DFT results

| Crystal | Symmetry | System | Theory | Remark | Result | measured |
|---|---|---|---|---|---|---|
| LiGe2N3 | Cmc21 | neutral Li interstitial, 36-atom cell | r²SCAN+D3(BJ) | - | calculated largest gap near EF 3.427 eV; calculated energy separation between the highest filled and lowest empty states 0.000 eV | undoped LiGe2N3 (Cmc21): band gap = 3.9 eV (powder, diffuse reflectance) |
| tetragonal SiGeO4 | I41md | - | MACE-MPA-0+D3(BJ) (machine-learned potential) | - | formation energy -2.4 eV atom⁻¹ | - |
| orthorhombic Pb2TeSe | Pmc21 | (110) face, 16.1 Å slab | PBEsol | - | ⟨dNN⟩ 2.977 Å; z_max − z_min of the slab's atomic positions 12.87 Å; shortest interatomic distance 2.881 Å | - |
| rhombohedral LiPtF6 | R-3 | substitutional Sb on the Pt site (Sb_Pt), 1 out of 4 | revTPSS | doubtful: it includes the strain energy of another functional's geometry | ΔE_sub -7.1 eV | - |
| cubic strontium ferrate(IV) | - | - | r²SCAN | - | atomic volume 11 Å3/atom | - |
| PtPdSi2 | Pmn21 | (100) surface, 7.1 Å film | PBE | - | electron work function 4.7 eV | - |
| In | I4/mmm | - | LDA | - | DOS near EF (about ±0.2 eV) 0.480 states/eV per atom; average band velocity magnitude at EF 14.13 10⁵ m/s | - |
| monoclinic Co2GeSi | P21 | (001) face, 4.5 Å slab | PBEsol | - | electron work function 4.7 eV | - |
| orthorhombic ZrPtSi2 | Pmc21 | (010) face, 6.9 Å slab | PBEsol | - | surface energy per unit area 2.5 J/m^2 | - |
| CdCl2-type nickelous chloride | R-3m | at a (0001) biaxial strain of -2% | r²SCAN+rVV10 | - | largest single-site spin moment (m_max) 1.552 μB | unstrained NiCl2 (CdCl2 type, R-3m): ordered moment = 2.11 μB (for Ni) |
| cubic CrIrCoPb | F-43m | - | PBE | - | DOS near EF (about ±0.2 eV) 0.706 states/eV per atom; average band velocity magnitude at EF 2.119 10⁵ m/s; spin polarization P close to the Fermi level 88.27 %; largest single-site spin moment (m_max) 2.705 μB | - |
| orthorhombic BaScGeSi | Amm2 | (010) face, 6.4 Å slab | MACE-MPA-0 (machine-learned potential) | - | surface energy per unit area 0.9 J/m^2 | - |
| rhombohedral WSeTe | R3m | free-standing 2D crystal, 3-layer | PBE+D3(BJ) | - | cleavage energy Ecl 0.7 J/m^2 | - |
| dhcp Al | P63/mmc | (0001) surface, 7.0 Å film | PBEsol | doubtful | DOS near EF (about ±0.2 eV) 0.301 states/eV per atom | - |
| hexagonal Mn3Ga | P63/mmc | (0001) face, 8.1 Å slab | LDA | - | electron work function 5.1 eV | - |
| monoclinic Si2GeO6 | C2 | neutral O vacancy defect (v_O) (site 2 of 3), relative to the pure elements, supercell of 36 atoms | PBE+D3(BJ) | doubtful: it includes the strain energy of another functional's geometry | formation enthalpy 5.3 eV | - |
| monoclinic InB2Al3P6 | Cm | - | PBEsol | - | average nearest-neighbor distance around B (CN = 4) 2.051 Å | - |
| triclinic arsenious sulfide (As2S3) | P-1 | free-standing 2D crystal, 1 monolayer | PBE+D2 | - | ionization energy 5.6 eV | - |
| tetragonal YInN2 | I41/amd | - | PET-MAD-S 1.6 (machine-learned potential) | - | atomic volume 14 Å3/atom | - |
| orthorhombic TaWMo2Si8 | Cmm2 | (010) face, 11.8 Å slab | revPBE | - | calculated E_gap 0.0 eV | - |
| monoclinic HfZrTi2Ge2Si6 | C2 | - | PET-OMat-S (machine-learned potential) | - | bulk elastic modulus 124 GPa | - |
| MoReS4 | Pm | sheet, 2 layers | vdW-DF-cx | - | electron work function 4.4 eV | - |
| tetragonal B2SbP | P-4m2 | - | PBE | - | atomic volume 15 Å3/atom | - |
| MgTiO3 | C2/m | - | MACE-MPA-0 (machine-learned potential) | without LO-TO splitting | highest Γ-point phonon frequency 813 cm-1 | MgTiO3 (R-3): highest zone-centre phonon = 714 cm⁻¹ (powder, 293 K, Raman spectroscopy) |
| orthorhombic Hf3CN2 | Immm | (001) face, 14.5 Å slab | PBEsol | - | calculated E_gap 0.0 eV | - |
| tetragonal Ba2ZrTiO6 | P4/mmm | - | LDA | doubtful: it includes the strain energy of another functional's geometry | formation energy -3.6 eV atom⁻¹ | - |
| orthorhombic RhPtO4 | Cmmm | substitutional Bi on the Rh site (Bi_Rh), 1 out of 4 | RPBE | doubtful: it includes the strain energy of another functional's geometry | ΔE_sub -0.1 eV | - |
| NaTl-type LiZn | Fd-3m | - | revPBE | doubtful: it includes the strain energy of another functional's geometry | formation energy -0.2 eV atom⁻¹ | - |
| triclinic Si3GeN4O2 | P1 | - | MACE-MPA-0+D3(BJ) (machine-learned potential) | - | formation energy -1.5 eV atom⁻¹ | - |
| rhombohedral InGaPAs | R3m | (11-20) face, 8.1 Å slab | PBE | - | ionization energy 5.1 eV | - |
| trigonal B2S2Te | P-3m1 | free-standing 2D crystal, 3-layer | PBE+D3(BJ) | - | electron work function 3.7 eV | - |
| trigonal Ga2AlP3 | P3m1 | (11-20) face, 5.7 Å slab | LDA | - | CBM depth below vacuum 5.4 eV | - |